Simulation summary

Calculations on Ti2Mo3Al (space group P-3m1) with r2SCAN (remark: the magnetic order is undecided) yield a largest atomic moment of 0.17 μB, a magnetisation of 0.10 T, a size of the spin polarisation at Fermi level of 0.00 % and a lead of parallel spins over the best other order of 1 meV per magnetic atom. Calculations on K2NaY2(AsO4)3 (space group I41/acd) with HSE06 yield a net moment of 0.00 μB/atom. With r2SCAN+U, we obtain for orthorhombic CuKO2 (space group Pnma) a volume of 17.7 Å³/atom. In experiments on CuKO2 (Cmcm), the volume is 17.33 Å³/atom (diffraction). With r2SCAN, we obtain for Ni6GaGe2Sb (space group Cmcm) a density of 8.87 g/cm³, an energy above competing phases of 88 meV/atom, a cohesive energy of 4.31 eV/atom and a states at Fermi level of 0.42 per eV per atom. With r2SCAN, we obtain for In4(P2O7)3 (space group C2) an energy of formation of -2.23 eV/atom. With r2SCAN, we obtain for orthorhombic GaHf (space group Pnma) a volume of 18.5 Å³/atom. In experiments on GaHf (Pbcm), the volume is 18.35 Å³/atom (diffraction). Calculations on rhombohedral CaP6Pt4 (space group R-3) with r2SCAN yield a net moment of 0.00 μB/atom. With r2SCAN, we obtain for tetragonal OSb3Y4 (space group I-42d) a volume of 26.4 Å³/atom. Calculations on a (111)-oriented orthorhombic OTi4 surface (space group Pmmm) with r2SCAN yield a surface energy of 2.26 J/m2. With r2SCAN, we obtain for hexagonal Cr3Nb2Si (space group P6_3/mmc) a bulk modulus of 240 GPa. With r2SCAN+rVV10, we obtain for orthorhombic HfIn2O3 (space group Pnma) a shear modulus of 18 GPa and a Young's modulus of 45 GPa. Calculations on monoclinic BaGe (space group P2_1/c) with r2SCAN yield a density of 5.33 g/cm³, an energy above competing phases of 61 meV/atom and a cohesive energy of 3.62 eV/atom. Calculations on monoclinic NiO8Rh3 (space group P2) with r2SCAN yield a calculated band gap of 0.00 eV. With r2SCAN, we obtain for a (111)-oriented tetragonal CuInPt2 surface (space group P4/mmm) a work function of 4.86 eV. Calculations on tetragonal Al5Rb2Ru12Sb2Zr9 (space group P-4m2) with r2SCAN yield a shear modulus of 38 GPa and a Young's modulus of 94 GPa. With a search for surface states (r2SCAN+rVV10), we obtain for monoclinic BaPbS2 (space group P2_1/c) a calculated semilocal surface band gap of 1.83 eV. Calculations on triclinic CuLu3O6 (space group P-1) with r2SCAN+U yield a density of 9.32 g/cm³ and an energy above competing phases of 34 meV/atom. Calculations on rhombohedral Ir4LaO24Sr7Ta4 (space group R3) with r2SCAN yield an energy of formation of -2.67 eV/atom. Calculations on tetragonal GaHgPt2 (space group P4/mmm) with r2SCAN yield a volume of 16.2 Å³/atom. With r2SCAN, we obtain for MgSb2O6 (space group P42/mnm) a volume of 11.2 Å³/atom. As measured, it has a volume of 10.97 Å³/atom (diffraction). Calculations on a (111)-oriented cubic AlCo7 surface (space group Fm-3m) with BEEF-vdW, on RPBE's structures yield an adsorption energy of H by BEEF-vdW of -0.45 eV, an adsorption energy of CO by BEEF-vdW of -1.57 eV and an adsorption energy of H less that of CO by BEEF-vdW of 1.12 eV. With HSE06, we obtain for monoclinic AlCuGaRbS4 (space group C2/c) a calculated band gap of 2.90 eV. Calculations on orthorhombic FeNbSb (space group Pnma) with r2SCAN yield a net moment of 0.00 μB/atom. With HSE06, we obtain for tetragonal OS3Si (space group I-4) a calculated least direct gap of 3.78 eV. With r2SCAN, we obtain for a (10-13)-oriented hexagonal CuPbSm surface (space group P6_3mc) a surface energy of 1.13 J/m2. With HSE06, we obtain for Mg4Al6O13 (space group I-43m) a calculated least direct gap of 5.60 eV. Calculations on Ba3Sr9Bi4Br12 (space group R-3m) with HSE06 yield a volume of 40.7 Å³/atom. With HSE06, we obtain for monoclinic CsLaNbO7Ta (space group Cm) a calculated band gap of 3.49 eV. With r2SCAN, we obtain for spinel Li2MgO8Ti3 a shear modulus of 75 GPa and a Young's modulus of 188 GPa. Calculations on tetragonal N2RbTa (space group P4/nmm) with r2SCAN+rVV10 yield a net moment of 0.00 μB/atom. Calculations on monoclinic ordered Hg0.5Cd1.5Ta2O7 (space group C2/m) with HSE06 yield a calculated least direct gap of 3.32 eV, a density of 8.74 g/cm³ and an energy above competing phases of 39 meV/atom. Calculations on rhombohedral CeO4Th (space group R-3m) with HSE06 yield a calculated band gap of 3.56 eV.